Computed values

Cd2Co3Ni3C2 in #115 | GGA-PBEsol | E_form: 0.01 eV/atom
Sn2SiGeO8 in #47, +0.5% biaxial strain parallel to (001) | r2SCAN+rVV10 | calculated band gap: 1.65 eV
Co4Al3Si in #146, +0.8% biaxial strain parallel to (0001) | SevenNet-l3i5 (machine-learned potential) | strain energy Es: 1.380 meV/atom | ⟨σ∥⟩ (tension positive): 2.307 GPa
ScB3N4 in #44, under an applied pressure of 3 GPa | r2SCAN+SOC | mean density of states in a window of roughly ±0.2 eV centred on EF: 0.075 states/eV per atom
HfZr4CN4 in Imm2 | DFT-LDA (remark: doubtful: it includes the strain energy of another functional's geometry) | E_form: -2.15 eV/atom
Ba3CdSb2O9 in #164 | GGA-PBE | E_form: -2.00 eV/atom
Pt2Ni2GeSi in #8 | GGA-PBEsol | crystallographic density Dx: 11.96 g/cc | average nearest-neighbor distance: 2.364 angstrom | lattice parameter a: 7.049 angstrom | unit-cell edge length b: 3.892 angstrom | cell length c: 12.32 angstrom | ∠(a, c) of the conventional cell: 92.13 °
WC-type vanadium(IV) carbide | GGA-PBE | net magnetic moment μ: 0.32 Bohr magnetons per atom
ordered W0.5Mo0.5Se2 in #59, -4.5% axial strain in the [001] direction | PET-OMAD-S+D3(BJ) (machine-learned potential) | strain energy Es: 23.97 meV/atom | uniaxial stress (tension positive): -9.341 GPa
Ge5C3 in #25 | GGA-PBEsol | V/N: 14.1 Å^3/atom
LaBiGa2O6 in #123, under an applied pressure of 3 GPa | HSE06@PBE | calculated direct band gap: 4.281 eV
ordered Sn0.3Ge0.7 in #8 | GGA-PBE | lattice parameter a: 14.10 angstrom | unit-cell edge length b: 4.250 angstrom | cell length c: 10.49 angstrom | crystallographic density Dx: 5.236 g/cc | average nearest-neighbor distance: 2.562 angstrom | ∠(a, c) of the conventional cell: 119.2 °
Pb2SnTiO6 in #99, -3% axial strain in the [100] direction | GGA-PBEsol | strain energy Es: 7.835 meV/atom | uniaxial stress (tension positive): -6.116 GPa
Hf2VC3 in #12, -2% axial strain in the [010] direction | GGA-PBE | mean density of states in a window of roughly ±0.4 eV centred on EF: 0.368 states/eV per atom | strain energy Es: 6.398 meV/atom | uniaxial stress (tension positive): -9.108 GPa
MgCrPBr in #25 | r²SCAN | net magnetic moment μ: 1.00 Bohr magnetons per atom
cubic Laves phase YIr2 | PET-MAD-S 1.6 (machine-learned potential) | V/N: 17.9 Å^3/atom; vs lab value: volume = 17.58 Å³/atom (diffraction)